Task: estimate the GW (G₀W₀@PBE) result for CsLiTa₂O₆ (Pmm2).
Answer: calculated band gap Eg 4.8 eV

Q: What does PBE+U give for Rb₃MgMn₂F₉ (P6₃/mmc)?
A: The magnetic moment is 0.0 Bohr magnetons per atom.

Q: What does GW (G₀W₀@PBE) give for Zn₂GeTe₃ (P3m1)?
A: The calculated direct band gap is 1.640 eV.

Q: What does DFT (PBEsol) give for CoMoSi4 (Cmmm)?
A: The bulk elastic modulus is 190 GPa.

Q: What does DFT (PBE) give for a nanosheet of ordered In₀.₇₅Ga₀.₂₅Se (+1.2% in-plane uniaxial strain perpendicular to the shortest lattice vector) (remark: doubtful)?
A: The harmonic average of the effective mass of holes over crystal directions is 2.750 m0.

Task: estimate the DFT (PBEsol) result for ordered AlAs₀.₂₅Sb₀.₇₅ (Cm) ((010)-plane biaxial strain: +1.5%).
Answer: harmonic average of the effective mass of holes over crystal directions 0.169 m0, strain energy 4.363 meV atom⁻¹ and direction-averaged in-plane stress σip (positive for tension) 1.700 GPa

Q: What does DFT (PBE) give for a nanosheet of GeSb₂Te₄ (GST124)?
A: The harmonic average of the effective mass of holes over crystal directions is 0.229 m0.

Q: What does DFT (PBEsol) give for Hf3Ti5Si8 (Pmm2)?
A: The density of states N(E) averaged over approximately EF ± 0.4 eV is 0.525 states/eV per atom.

Q: What does AM05 give for MoW2S9 (Cmmm)?
A: The density of states N(E) averaged over approximately EF ± 0.4 eV is 0.613 states/eV per atom.

In experiments on unstrained Li2SrSnS4 (tetragonal, I-42m), the band gap is 3.1 eV.
Task: estimate the GW (G₀W₀@PBE) result for Li₂SrSnS₄ (I4̄2m) (uniaxially strained by -1.2% along [100]).
Answer: calculated direct band gap 3.945 eV

Task: estimate the PET-OMat-S (machine-learned potential) result for β-silicon nitride.
Answer: lowest Γ-point phonon frequency excluding acoustic modes (imaginary reported as negative) 177.8 cm-1

Task: estimate the DFT (PBEsol) result for BaSrTi₂O₆ (BST50) (Pm) ((100)-plane biaxial strain: +2.4%).
Answer: atomic volume 13 Å³/atom

Q: What does PET-MAD-S 1.6 (machine-learned potential) give for InGaTlSb3 (Imm2)?
A: The lowest Γ-point phonon frequency excluding acoustic modes (imaginary reported as negative) is 31.62 cm-1.

Task: estimate the DFT-LDA result for MgSn₃O₄ (P4mm).
Answer: effective mass of electrons 0.50 m0

Task: estimate the HSE06@PBE result for CsAlO2 (Fd-3m).
Answer: calculated band gap Eg 5.9 eV

Task: estimate the PET-OMat-S (machine-learned potential) result for Na₂MgSn (P6₃/mmc) ((0001)-plane biaxial strain: +1.5%) (remark: without LO-TO splitting).
Answer: highest phonon wavenumber at q = 0 (without LO–TO splitting) 214 cm-1

Experiment gives OsAs2 (Pnnm) a volume of 16.66 Å³/atom (298 K, diffraction).
Q: What does DFT (PBEsol) give for omeiite (OsAs₂) (Pnnm)?
A: The atomic volume is 17 Å³/atom.

Task: estimate the PET-MAD-S 1.6 (machine-learned potential) result for Ta3VO10 (Cm).
Answer: atomic volume 17 Å³/atom

Task: estimate the optB88-vdW result for VMo₃S₈ (Imm2).
Answer: atomic volume 18 Å³/atom

As measured, Ag (P63/mmc) has a volume of 18.04 Å³/atom (diffraction).
Q: What does SevenNet-l3i5 (machine-learned potential) give for 4H-silver?
A: The atomic volume is 18 Å³/atom.

Experimentally, unstrained TaN (P63/mmc) has a volume of 9.89 Å³/atom (diffraction).
Task: estimate the SevenNet-l3i5 (machine-learned potential) result for TaN (tantalum nitride) (P6₃/mmc) ((112̄0)-plane biaxial strain: -1.5%).
Answer: atomic volume 11 Å³/atom

Task: estimate the PET-MAD-S 1.6+D3(BJ) (machine-learned potential) result for Al₃V₃N₈ (R3̄m) ((0001)-plane biaxial strain: -1.5%).
Answer: strain energy 5.846 meV atom⁻¹ and direction-averaged in-plane stress σip (positive for tension) -6.622 GPa

Q: What does DFT-LDA give for perovskite MgCNi₃?
A: The atomic volume is 10 Å³/atom.

Q: What does r2SCAN meta-GGA give for Sc₂AlN₃ (Immm) ((001)-plane biaxial strain: +1.5%)?
A: The unit-cell parameter a is 3.118 Å, the b is 4.512 Å, the lattice parameter c is 9.154 Å, the ρ is 4.099 g/cm3, the average nearest-neighbor distance ⟨dNN⟩ is 2.143 Å and the shortest center-to-vertex distance in the N coordination polyhedron is 2.107 Å.

Task: estimate the DFT-LDA result for a nanosheet of NiSBr.
Answer: unit-cell parameter a 3.307 Å, b 4.540 Å, average nearest-neighbor distance ⟨dNN⟩ 2.258 Å, geometric thickness (center to center of the outermost atoms) 5.272 Å, shortest center-to-vertex distance in the S coordination polyhedron 2.206 Å and maximum distance from S to its first-shell neighbors 2.312 Å

Task: estimate the HSE06 hybrid DFT result for ordered Sc₀.₅Ga₀.₅N (P3m1) (with the lattice vectors of InGaN₂).
Answer: calculated direct band gap 3.430 eV

Task: estimate the PET-OMAD-S+D3(BJ) (machine-learned potential) result for In3GaAl2Sb6 (Cm) (+0.8% biaxial strain in the (100) plane).
Answer: strain energy 1.139 meV atom⁻¹ and direction-averaged in-plane stress σip (positive for tension) 0.734 GPa

Task: estimate the r2SCAN meta-GGA result for BaZnF₄ (barium zinc fluoride) (Cmc2₁) (uniaxially strained by -0.5% along [100]) (remark: without LO-TO splitting).
Answer: highest phonon wavenumber at q = 0 (without LO–TO splitting) 482 cm-1

Q: What does PBE+D3(BJ) give for TiWS₂Se₂ (P6̄m2)?
A: The atomic volume is 19 Å³/atom.

Q: What does MACE-MPA-0 (machine-learned potential) give for AuSbSe₂ (R3m)?
A: The c44 is 3.92 GPa, the νH is 0.300, the polycrystalline longitudinal elastic wave velocity vl is 1.831 km s⁻¹, the speed of sound (shear waves, polycrystal) is 0.978 km s⁻¹ and the θD from the mean sound velocity is 108.5 K.

Task: estimate the PET-OMAD-S (machine-learned potential) result for GeBiAsTe₄ (I4̄m2).
Answer: lowest Γ-point phonon frequency excluding acoustic modes (imaginary reported as negative) -126.7 cm-1

Task: estimate the DFT (PBE) result for Lu₄ZrO₄Se₄ (C2/m).
Answer: effective mass of electrons 0.30 m0